First-principles data

AgCuTa2O6 (space group R32), +0.5% uniaxial strain along [0001]
functional: PET-OMat-S (machine-learned potential)
atomic volume: 11.8 Å³ per atom

wurtzite MgTe, (10-10) in-plane biaxial strain of +4.5%
functional: PET-OMAD-S+D3(BJ) (machine-learned potential)
atomic volume: 33.3 Å³ per atom
experiment: unstrained MgTe (P63mc): volume = 33.00 Å³/atom (diffraction)

TiMo2Co2Si3 (space group #63), external pressure of 6 GPa
functional: DFT (PBEsol)
atomic volume: 12.5 Å³ per atom

InSc2N3 (space group #139)
functional: PW91
atomic volume: 12.2 Å³ per atom

ordered Ba0.5Sr0.5TiO3 (space group #123), uniaxial strain ∥ [001]: -0.5%
functional: rigid-ion Morse (force field)
atomic volume: 12.4 Å³ per atom

Re2Al (space group I4/mmm)
functional: DFT (PBEsol)
atomic volume: 14.1 Å³ per atom

corundum-type Ga2O3
functional: MACE-MPA-0+D3(BJ) (machine-learned potential)
atomic volume: 9.8 Å³ per atom
experiment: Ga2O3 (C2/m): volume = 10.44 Å³/atom (273 K, diffraction)

InGa2P3 (space group Cm), +1.5% uniaxial strain along [100]
functional: GFN1-xTB (tight binding)
atomic volume: 23.6 Å³ per atom

Ga4N3As (space group #38), external pressure of 1.5 GPa
functional: DFT (LDA)
atomic volume: 13.5 Å³ per atom

ordered Sn0.125Ge0.875 (space group #156), (0001) in-plane biaxial strain of +3%
functional: DFT (PBEsol)
atomic volume: 25.4 Å³ per atom

Li3Mn4NiO8 (space group #12)
functional: PBE+U
atomic volume: 9.7 Å³ per atom

Ba2ZnReO6 (space group #225)
functional: DFT (PBE)
atomic volume: 13.7 Å³ per atom

IrAl2 (space group #123)
functional: DFT (PBEsol)
atomic volume: 16.9 Å³ per atom

Bi4PO4I (space group #12), (010) in-plane biaxial strain of -2%
functional: SevenNet-l3i5 (machine-learned potential)
atomic volume: 19.9 Å³ per atom

RuCoSi2 (space group #123), external pressure of 9 GPa
functional: DFT (PBEsol)
atomic volume: 11.0 Å³ per atom

Rb4MnCu3F12 (space group #38)
functional: PBE+U
atomic volume: 14.7 Å³ per atom

Zn4S3Te (space group Cm), -1% biaxial strain in the (001) plane
functional: SevenNet-0 (machine-learned potential)
atomic volume: 22.3 Å³ per atom

rock-salt TaC (space group #225)
functional: DFT (PBE)
atomic volume: 11.1 Å³ per atom
experiment: volume = 11.04 Å³/atom (diffraction)

Ge5Sn7 (space group P3m1)
functional: GFN1-xTB (tight binding)
atomic volume: 29.6 Å³ per atom

hexagonal NiS, (0001) in-plane biaxial strain of -1.2%
functional: DFT (PBEsol)
atomic volume: 12.6 Å³ per atom
experiment: unstrained NiS (P63/mmc): volume = 13.60 Å³/atom (diffraction)

ZnO (space group #136), external pressure of 4.5 GPa
functional: SevenNet-l3i5 (machine-learned potential)
atomic volume: 12.5 Å³ per atom
experiment: ZnO (P63mc) at ambient pressure: volume = 11.80 Å³/atom (diffraction)

defect chalcopyrite CdGa2Te4 (space group #82)
functional: DFT (LDA)
atomic volume: 30.8 Å³ per atom
experiment: volume = 31.32 Å³/atom (diffraction)

RbK5Cl6 (space group #12), (100) in-plane biaxial strain of +1.5%
functional: DFT (PBEsol)
atomic volume: 31.7 Å³ per atom

BiMn2NiO6 (space group #63)
functional: PBE+U
atomic volume: 13.2 Å³ per atom